Simulation summary

Crystal  Symmetry  System  Theory  Remark  Result  expt.
Bi₂Sb₄SeTe₈  Cm, No. 8  2D form, 2 monolayers  HSE06+D3  -  calculated band gap 0.82 eV  -
MgPd7As2Te2  I4/mmm  Se substituting for Te, 1 in 4  optB88-vdW  doubtful: it includes the strain energy of another functional's geometry  substitution energy 0.30 eV  -
PtSi₂  Pnnm, No. 58  Al_Si, 1 out of 16  r²SCAN-L  -  density of states within about 0.4 eV of the Fermi level 0.357 states/eV per atom  -
InPt₂MgBa  I4̄m2, No. 119  Cd_In, 1 out of 5  SevenNet-0 (machine-learned potential)  -  substitution energy 0.37 eV  -
Ti3FePd12  P-6m2  neutral Ti vacancy (site 1 of 2), 48-atom cell, from the pure elements  PET-OMat-S (machine-learned potential)  -  formation energy 3.31 eV  -
NiRhRuTa  Pmmm, No. 47  Pt_Ru, 1 out of 8  DFT (r2SCAN)  -  substitution energy -0.92 eV  -
Cu₃Pt₂Co₂  C2/m, No. 12  (001) face, 11.9 Å slab  DFT (r2SCAN)  -  surface energy 1.95 J/m2  -
NbVI6  P-31m  neutral I interstitial, 24-atom cell  rVV10  doubtful: the moment doesn't fit the electron count, so bands are partly filled on this k-mesh  density of states within about 0.4 eV of the Fermi level 0.660 states/eV per atom; spin polarisation near the Fermi level 53.61 %; net spin moment of the cell 8.005 μB; largest spin moment on one atom 2.063 μB  -
HfTiN2  R-3m  -  BEEF-vdW  -  density of states within about 0.2 eV of the Fermi level 0.412 states/eV per atom; mean Fermi velocity 6.157 10⁵ m/s  -
lanthanum niobate  Cmc2₁, No. 36  -  DFT (PBEsol)  -  calculated band gap 2.95 eV  LaNbO4 (monoclinic fergusonite, C2/c): band gap 4.35 eV (powder, UV-vis diffuse reflectance)
Al₄InAs₃Sb₂  C2, No. 5  -  DFT (PBEsol)  doubtful  mean electronic relative permittivity 11.71; long-wavelength refractive index (mean over directions) 3.422  -
In₂Au  Fm3̄m, No. 225  Hf_In, 3.12% Hf doping  DFT (r2SCAN)  -  lattice constant a 6.566 Å; mean distance from the doped site to its 4 nearest neighbours 2.760 Å; change in volume per atom -0.450 %  -